{"compound": "Ti3Cu4Ge2", "space_group": "P-62m", "method": "vdW-DF3-opt1", "average DOS within approximately ±0.2 eV of the Fermi level [states/eV per atom]": 0.488}
{"compound": "hexagonal Sc2O3", "space_group": "P6_3/mmc, #194", "method": "DFT-PBEsol", "min. optical phonon freq. at Γ (imag. as negative) [cm⁻¹]": 90.43}
{"compound": "orthorhombic MgZn2O3", "space_group": "Immm, #71", "method": "DFT (LDA)", "calculated smallest valence-to-conduction band gap at the same k-point [eV]": 1.005, "expt.": "MgZn2O3 (alloy, P63mc): band gap = 3.99 eV (film, optical transmission)"}
{"compound": "rhombohedral Na5LiO6", "space_group": "R32, #155", "method": "DFT-HSE06", "volume per atom [A^3/atom]": 12.2}
{"compound": "Mg3BN3", "space_group": "P63/mmc", "system": "-0.5% biaxial strain in the (11-20) plane", "method": "DFT-PBEsol", "min. optical phonon freq. at Γ (imag. as negative) [cm⁻¹]": 46.90}
{"compound": "trigonal ZrNiAgAl", "space_group": "P-3m1, #164", "method": "DFT-PBEsol", "stiffness matrix element C33 [GPa]": 231.9, "stiffness matrix element C44 [GPa]": 56.02, "Poisson's ratio νH in the Hill approximation": 0.309, "vL (polycrystal) [km s⁻¹]": 5.504, "polycrystalline transverse sound velocity [km s⁻¹]": 2.893, "Debye temperature ΘD from the average sound velocity [K]": 380.7}
{"compound": "Sn4S6TeSe", "space_group": "Cm", "method": "DFT (LDA)", "average DOS within approximately ±0.4 eV of the Fermi level [states/eV per atom]": 0.126, "Sn2S3Se–Sn2S3Te mixing energy (C2/m endmembers as reference) [meV atom⁻¹]": 0.730}
{"compound": "trigonal Sn2TeMoS8", "space_group": "P3m1, #156", "method": "rVV10", "enthalpy of formation [eV/atom]": -0.22}
{"compound": "hexagonal ZnZr3", "space_group": "P6_3/mmc, #194", "method": "DFT-PBEsol", "remark": "doubtful: the average over energy may be far from the value at the Fermi level itself, and can even change the other way", "average DOS within approximately ±0.2 eV of the Fermi level [states/eV per atom]": 1.184}
{"compound": "rhombohedral Ca3Bi2", "space_group": "R-3, #148", "method": "r2SCAN+D4", "calculated band-gap energy [eV]": 0.00}
{"compound": "Ti2NbRuAl4", "space_group": "Pmmm", "method": "SevenNet-0 (machine-learned potential)", "remark": "doubtful: it relaxed to a cell whose proportions differ from the given one's by over 8%", "Voigt–Reuss–Hill shear modulus [GPa]": 25.39, "VRH Young's modulus [GPa]": 71.94, "Poisson's ratio νH in the Hill approximation": 0.416, "vL (polycrystal) [km s⁻¹]": 5.823, "polycrystalline transverse sound velocity [km s⁻¹]": 2.203, "Debye temperature ΘD from the average sound velocity [K]": 296.7}
{"compound": "tetragonal Ta3Cr", "space_group": "P4/mmm, #123", "method": "BLYP", "volume per atom [A^3/atom]": 17.1}
{"compound": "TiCoPtGa", "space_group": "I-4m2", "system": "at 8 GPa", "method": "DFT-r2SCAN", "average DOS within approximately ±0.2 eV of the Fermi level [states/eV per atom]": 0.263, "mean Fermi velocity ⟨vF⟩ [10⁵ m/s]": 2.731}
{"compound": "CdZn7Se2Te6", "space_group": "Pmm2", "system": "+0.8% biaxial strain in the (010) plane", "method": "DFT-HSE06", "calculated smallest valence-to-conduction band gap at the same k-point [eV]": 1.858}
{"compound": "GdB6", "space_group": "Pm-3m", "method": "PET-OMat-S (machine-learned potential)", "min. optical phonon freq. at Γ (imag. as negative) [cm⁻¹]": 61.07}
{"compound": "rhombohedral Mo3Co3Al2", "space_group": "R32, #155", "system": "at p = 12 GPa", "method": "SG4", "average DOS within approximately ±0.2 eV of the Fermi level [states/eV per atom]": 0.823}
{"compound": "rhombohedral LuRhF6", "space_group": "R-3, #148", "method": "DFT-r2SCAN", "ε(0)": 5.7}
{"compound": "orthorhombic TiTe", "space_group": "Pnma, #62", "method": "MACE-MPA-0 (machine-learned potential)", "enthalpy of formation [eV/atom]": -0.69}
{"compound": "cubic CrPdNi4", "space_group": "F-43m, #216", "method": "r2SCAN+SOC", "remark": "not the ground state", "magnetic moment [μ_B/atom]": 1.05}
{"compound": "tetragonal Sr3Co2O6", "space_group": "I4/mmm, #139", "method": "DFT-HSE06", "magnetic moment [μ_B/atom]": 0.36, "expt.": "Sr3Co2O6 (R-3c): saturation moment per atom = 0.4091 μB (powder, in a saturating field, SQUID magnetometry)"}
{"compound": "rhombohedral MgCdZn3S5", "space_group": "R3m, #160", "system": "uniaxially strained by -1% along [1-100]", "method": "MACE-MPA-0 (machine-learned potential)", "strain energy [meV atom⁻¹]": 0.462, "σ_uniaxial (tensile > 0) [GPa]": -0.665}
{"compound": "trigonal Al3N2As", "space_group": "P3m1, #156", "method": "DFT-r2SCAN", "min. optical phonon freq. at Γ (imag. as negative) [cm⁻¹]": 99.33}
{"compound": "Sr2NH", "space_group": "P-3m1", "system": "on the lattice of Ba2NH", "method": "evGW0@PBEsol", "calculated band-gap energy [eV]": 2.61}
{"compound": "orthorhombic YLuCo4Ge4", "space_group": "Cmmm, #65", "method": "PBEsol+DMFT", "calculated band-gap energy [eV]": 0.00}
{"compound": "rhombohedral Li2Cd2PSb", "space_group": "R3m, #160", "method": "DFT-r2SCAN", "a [Å]": 4.525, "cell length c [Å]": 22.15, "ρ [g cm⁻³]": 4.965, "average distance from each atom to its closest neighbor [Å]": 2.692}
{"compound": "Hg2AgInSe4", "space_group": "I-42m", "method": "DFT-PBEsol", "K0 [GPa]": 53}
{"compound": "triclinic Ag4Zn2SnGeS8", "space_group": "P1, #1", "method": "DFT (LDA)", "volume per atom [A^3/atom]": 21.0}
{"compound": "LaYCu2Ga6", "space_group": "Amm2", "method": "DFT-r2SCAN", "volume per atom [A^3/atom]": 18.3}
{"compound": "tetragonal ordered MoGe0.2Si0.8", "space_group": "P4/mmm, #123", "method": "r2SCAN+rVV10+SOC", "remark": "doubtful", "average DOS within approximately ±0.2 eV of the Fermi level [states/eV per atom]": 1.013}
{"compound": "monoclinic Mg4S2SeTe", "space_group": "C2/m, #12", "method": "DFT (LDA)", "remark": "doubtful", "orientationally averaged effective hole mass (harmonic average) [m₀]": 0.391}
{"compound": "orthorhombic RuPtO4", "space_group": "Cmmm, #65", "system": "at p = 4 GPa", "method": "DFT-r2SCAN", "remark": "without LO-TO splitting", "highest-frequency Γ mode without LO–TO splitting [cm⁻¹]": 756}
{"compound": "TaNiGa", "space_group": "F-43m", "system": "-1% biaxial strain in the (001) plane", "method": "B1WC", "volume per atom [A^3/atom]": 14.9}